Mg$_{4}$SSe$_{2}$Te (Pmn2$_{1}$) / r²SCAN / computed energy gap 3.36 eV
As$_{2}$Ca$_{2}$Mg$_{2}$O (I4/mmm) / HSE / computed energy gap 1.74 eV
Ag$_{2}$FeSe$_{4}$Si (Pmn2$_{1}$) / HSE / computed energy gap 2.03 eV
wurtzite-stannite CZGeS (Pmn2$_{1}$) / r2SCANh / computed energy gap 1.67 eV; vs experiment: band gap = 2.1 eV (orthorhombic)
Ag$_{2}$AsCuS$_{4}$ (I-4) / HSE / computed energy gap 1.55 eV
Be$_{2}$MgTe$_{3}$ (Cmc2$_{1}$) / HSE / computed energy gap 3.16 eV
Sr$_{2}$GaTaO$_{6}$ (strontium gallium tantalate) (I4/m) / HSE / computed energy gap 5.70 eV
rutile germanium(IV) oxide / r2SCAN+rVV10 / computed energy gap 2.57 eV; vs experiment: optical gap = 5.35 eV (rutile, direct-allowed transition)
Ge$_{4}$HfZr (Amm2) / r²SCAN / computed energy gap 0.00 eV
CaAuAs (P63/mmc) / r²SCAN / computed energy gap 0.00 eV
AgGaTe$_{3}$Zn (Cm) / HSE06+D3 / computed energy gap 1.07 eV
D8m pentatungsten trisilicide / r²SCAN / computed energy gap 0.00 eV; vs experiment: band gap = 0 eV (a metal, no gap)
BaSr2(PO4)2 (R-3m) / HSE / computed energy gap 7.33 eV
ilmenite sodium metaniobate / GGA-PBEsol / computed energy gap 4.12 eV; vs experiment: NaNbO3 (Pbcm): band gap = 3.4 eV (approximate typical value)
Cd$_{4}$O$_{5}$Zn (Cmc2$_{1}$) / HSE / computed energy gap 1.29 eV; vs experiment: Cd0.8Zn0.2O (alloy, Fm-3m): optical gap = 2.52 eV (film, Optical gap)
CdGeTe$_{4}$Tl$_{2}$ (I-42m) / HSE / computed energy gap 0.71 eV
chalcopyrite zinc germanium diphosphide / HSE / computed energy gap 1.87 eV; vs experiment: band gap = 2.2 eV (chalcopyrite, 0 K, direct)
GeO$_{8}$Zr$_{3}$ (I-42m) / r2SCAN+rVV10 / computed energy gap 4.59 eV
RbBiZnTe3 (Cmcm) / HSE / computed energy gap 0.93 eV
Al$_{11}$NO$_{15}$ (P1) / HSE / computed energy gap 5.99 eV
LaO$_{6}$Y$_{3}$ (Ia-3) / HSE / computed energy gap 5.51 eV
AgAsGa$_{2}$Se$_{2}$ (I-4m2) / DD-RSH-CAM with spin-orbit coupling / computed energy gap 1.09 eV
NpRu2Si2 (I4/mmm) / r²SCAN / computed energy gap 0.00 eV
ZrOTe (P4/nmm) / HSE / computed energy gap 1.26 eV